Simulation summary

According to BEEF-vdW, Li2MgIn [Fm-3m] has a theoretical band-gap energy of 0.00 eV. At the HSE level, Sr2N2Cl [C2/c] (remark: doubtful: a missing or small moment may come from starting with too little spin, or none) shows a theoretical band-gap energy of 0.00 eV. According to M11, Mg3Sn2Te5 [C2/m] has a theoretical band-gap energy of 4.50 eV. As measured, Si0.5Ge0.5 (alloy, amorphous) has an optical gap of 1.43 eV (film, hydrogenated a-Si,Ge:H, about 50 at.% Ge, magnetron sputtered, Tauc plot). According to HSE, SiGe [P-4m2] has a theoretical band-gap energy of 0.93 eV. Measurements on InN (wurtzite, P63mc) find a band gap of 0.69 eV (0 K). At the HISS level, rock-salt indium(III) nitride [Fm-3m] (remark: doubtful) shows a theoretical band-gap energy of 2.02 eV. According to PBEsol+DMFT, LaMn2Ge2N [Cmmm] (+2% biaxial strain in the (001) plane, other dimensions held) has a theoretical band-gap energy of 0.00 eV. At the GW (G₀W₀@HSE06) level, ordered Al0.25In0.75P0.5As0.25Sb0.25 [P1] shows a theoretical band-gap energy of 1.38 eV. Measurements on unstrained Ni3Sn (P63/mmc) find a band gap of 0 eV (a metal, no gap). According to HSE, Ni3Sn [P63/mmc] (ε_biax = +1.6% in the (0001) plane) has a theoretical band-gap energy of 0.00 eV. At the GGA-PBEsol level, K2GeSeTe [P21/m] shows a theoretical band-gap energy of 0.84 eV. According to HISS, YMgB4 [P6/mmm] ((2,2) superlattice) has a theoretical band-gap energy of 0.00 eV. At the mBEEF level, Ta2Se3 [P21/m] (ε_biax = -1.2% in the (100) plane) shows a theoretical band-gap energy of 0.00 eV. At the SCAN+rVV10 level, ordered Mg0.5Zn0.5S0.75Te0.25 [P3m1] (under 6 GPa pressure) shows a theoretical band-gap energy of 0.62 eV.